[r2SCAN+rVV10] Hf3Co2Ag3 intermetallic [P-62m, hexagonal]: computed E_gap = 0.00 eV
[r2SCAN+D3(BJ)-ATM] C4H3N3 [Pc, monoclinic]: V/N = 10.5 Å^3/atom; vs observed: volume = 10.74 Å³/atom (158 K, diffraction)
[DFT-PBEsol] V6MnCo [Cmmm], at 5 GPa: V/N = 11.8 Å^3/atom
[DFT-HSE06] calcium hydride (CaH2) [P42/mnm, tetragonal]: photon energy at which the absorption coefficient reaches 10 μm⁻¹ = 5.138 eV, R at 589 nm = 7.557 %, RI at 589 nm = 1.758, Im(ñ) at 589 nm = 0.000, RI at 193 nm = 1.440, Im(ñ) at 193 nm = 0.950
[PET-OMat-S+D3(BJ) (machine-learned potential)] MgAgScSe3 (magnesium silver scandium selenide) [Cm, monoclinic]: formation energy per atom = -1.00 eV atom⁻¹
[optB86b-vdW] Na2TlNbO4 [I-42m] (remark: doubtful: it includes the strain energy of another functional's geometry): formation energy per atom = -2.06 eV atom⁻¹
[optPBE-vdW] lutetium tantalate (LuTaO4) [Cmc21, orthorhombic]: computed E_gap = 3.50 eV
[SCAN+rVV10] 1T-VS2 [P-3m1], -1.5% biaxial strain in the (10-10) plane: average DOS within approximately ±0.2 eV of the Fermi level = 0.701 states/eV per atom, mean carrier speed at the Fermi energy = 3.284 10⁵ m/s
[DFT-PBEsol] ordered KAlS1.5Te0.5 [C2, monoclinic]: formation energy per atom = -1.12 eV atom⁻¹
[r2SCAN+SOC] Sc2W [I4/mmm] (remark: doubtful: it includes the strain energy of another functional's geometry): formation energy per atom = 0.34 eV atom⁻¹
[PET-OMat-S (machine-learned potential)] La2Co2CSi2 [C2/m]: min. optical phonon freq. at Γ (imag. as negative) = 99.05 cm⁻¹
[DFT (LDA)] CoCu2 [P-3m1], -1.5% biaxial strain in the (0001) plane: orbital magnetic moment of the most magnetic element = 0.067 μB
[DFT-PBEsol] LaB4C4 [P-6m2, hexagonal], +1.2% biaxial strain parallel to (0001): average DOS within approximately ±0.2 eV of the Fermi level = 0.428 states/eV per atom, strain energy E_s = 5.908 meV atom⁻¹, mean in-plane stress σ_∥ (positive = tensile) = 6.220 GPa
[DFT-r2SCAN] neptunium (Np) [P4/nmm, tetragonal], ε_biax = +3% in the (001) plane, all other strains zero: average DOS within approximately ±0.2 eV of the Fermi level = 2.323 states/eV per atom, strain energy E_s = 60.16 meV atom⁻¹, mean in-plane stress σ_∥ (positive = tensile) = 15.88 GPa
[r2SCAN+D3(BJ)] skippenite (Bi2Se2Te) [R-3m, rhombohedral], +1.2% [0001] uniaxial strain: reciprocal of the direction-averaged inverse hole effective mass = 0.364 m₀, optical transition energy (median) = 2.526 eV, strain energy E_s = 0.333 meV atom⁻¹, uniaxial tensile stress (negative in compression) = 0.320 GPa
[HSE06+D3] AlSe2 (aluminum selenide) [P-1, triclinic], lattice fixed to that of AlS2: computed smallest valence-to-conduction band gap at the same k-point = 2.075 eV, isotropic shear modulus μ (Hill approximation) = 12.24 GPa, aggregate Young's modulus Y (VRH) = 32.65 GPa, Voigt-Reuss-Hill Poisson ratio ν_VRH = 0.333